Task: estimate the GGA-PBE result for gallium aluminum nitride (GaAlN2) (P3m1, #156).
Answer: electron effective mass m* 0.23 m_e

Task: estimate the GGA-PBEsol result for SrTiGeO5 (P21/c) (+2.4% biaxial strain in the (001) plane).
Answer: maximum first-shell bond length around strontium 2.607 angstrom and out-of-plane strain ε⊥ for the (001) orientation -1.629 %

Experiment gives unstrained Os (P63/mmc) a density of 22.5 g/cm³ (at STP). Experiment gives unstrained Os (hcp, P63/mmc) a = 2.735, c = 4.318 Å.
Q: What does GGA-PBEsol give for osmium (P63/mmc, #194) (ε_[11-20] = -2%, uniaxial)?
A: The cell parameter along the c axis is 4.330 angstrom, the crystal density is 22.96 g/cm^3, the nearest-neighbor distance averaged over all atoms is 2.668 angstrom, the distance from osmium to the closest atom in its first coordination shell is 2.668 angstrom, the maximum first-shell bond length around osmium is 2.726 angstrom and the average strain perpendicular to the loading direction is 0.475 %.

Q: What does GGA-PBE give for strontium tungstate (I41/a, #88) (P = 6 GPa)?
A: The V/N is 14.1 Å^3/atom.

Task: estimate the PET-OMAD-S (machine-learned potential) result for zinc silicon nitride (R3m, #160).
Answer: V/N 10.5 Å^3/atom

Task: estimate the PBE+D3(BJ) result for ReSSe (P63mc, #186).
Answer: V/N 17.9 Å^3/atom

Task: estimate the r2SCAN meta-GGA result for intermetallic Pt3Ni4 (C2/m, #12) (AFM, alternating (010) planes).
Answer: maximum site-projected spin moment 0.909 Bohr magnetons

Q: What does r2SCAN meta-GGA give for cobalt platinum silicide (Co3PtSi4) (R3, #146)?
A: The crystal density is 8.753 g/cm^3, the nearest-neighbor distance averaged over all atoms is 2.340 angstrom, the lattice parameter a is 6.351 angstrom, the cell parameter along the c axis is 7.890 angstrom and the Pt-site bond length averaged over the 13 nearest neighbours is 2.614 angstrom.

Q: What does GGA-PBEsol give for potassium tantalum niobium oxide (K3TaNb2O9) (Amm2, #38) (biaxially strained by +1.5% in the (100) plane)?
A: The electron effective mass m* is 0.50 m_e.

Task: estimate the GGA-PBEsol result for yttrium scandium nitride (YSc6N7) (R-3m, #166) (biaxially strained by -0.5% in the (0001) plane).
Answer: V/N 11.5 Å^3/atom

Task: estimate the DFT-LDA result for lithium tantalum niobium oxide (Li2TaNbO6) (R3, #146) (remark: doubtful: it includes the strain energy of another functional's geometry).
Answer: E_form -2.94 eV atom⁻¹

Task: estimate the GGA-PBEsol result for m-hafnium oxide (biaxially strained by +1.2% in the (001) plane).
Answer: electron effective mass m* 1.31 m_e

Q: What does PBE+U give for NaSrMnF6 (C2/c)?
A: The lattice parameter a is 5.739 angstrom, the b lattice parameter is 9.552 angstrom, the cell parameter along the c axis is 10.24 angstrom and the β (conventional cell) is 91.60 deg.

Task: estimate the GGA-PBEsol result for a sheet of HgGaSSe.
Answer: density of states within about 0.2 eV of the Fermi energy 0.446 states/eV per atom and mean 2D Young's modulus 32.05 N/m

Task: estimate the PET-OMat-S (machine-learned potential) result for intermetallic MnPdCo2 (P4mm, #99) (remark: without LO-TO splitting).
Answer: maximum zone-center phonon frequency (no LO-TO splitting) 271 1/cm

Task: estimate the GGA-PBE result for PbSiCSn (P3m1, #156).
Answer: density of states within about 0.4 eV of the Fermi energy 0.357 states/eV per atom

When WN (δ, WC-type, P-6m2) is measured, the formation enthalpy is -24.5 kJ/mol (298 K).
Task: estimate the GGA-PBE result for WN (P63/mmc).
Answer: E_form -0.19 eV atom⁻¹

Q: What does Stillinger-Weber (force field) give for cadmium mercury selenide (Cd3HgSe4) (Cm, #8)?
A: The V/N is 27.8 Å^3/atom.

Task: estimate the Stillinger-Weber (force field) result for Cd2ZnS2Se (P3m1, #156).
Answer: V/N 23.8 Å^3/atom

As measured, unstrained MnS (F-43m) has a volume of 21.95 Å³/atom (diffraction).
Q: What does PET-OMat-S (machine-learned potential) give for manganese sulfide (I-4m2, #119) (biaxially strained by +1% in the (001) plane)?
A: The V/N is 22.7 Å^3/atom.

Measurements on PbTe (Fm-3m) at ambient pressure find a Poisson's ratio of 0.26, a longitudinal speed of sound of 2807 m/s and a Debye temperature of 130 K (calorimetric). Measurements on PbTe (NaCl type, Fm-3m) at ambient pressure find a transverse speed of sound of 1600 m/s.
Q: What does r2SCAN meta-GGA give for lead telluride (Fm-3m, #225) (P = 4 GPa)?
A: The Poisson's ratio (Hill) is 0.276, the longitudinal sound velocity vl (polycrystalline) is 3.422 km s⁻¹, the polycrystalline shear wave velocity is 1.904 km s⁻¹ and the elastic Debye temperature θD is 198.4 K.

In experiments on unstrained SbI3 (R-3), the static permittivity is 9.1 (293 K, at 375 MHz).
Task: estimate the PBE+D3(BJ) result for rhombohedral antimony triiodide (R-3, #148) (biaxially strained by +1% in the (0001) plane).
Answer: low-frequency dielectric constant 16.5

Task: estimate the B3LYP result for In5P4As (R3m, #160).
Answer: computed bandgap 1.01 eV

Q: What does GGA-PBE give for SrCaTi2O6 (P4mm) (remark: doubtful: it includes the strain energy of another functional's geometry)?
A: The E_form is -3.09 eV atom⁻¹.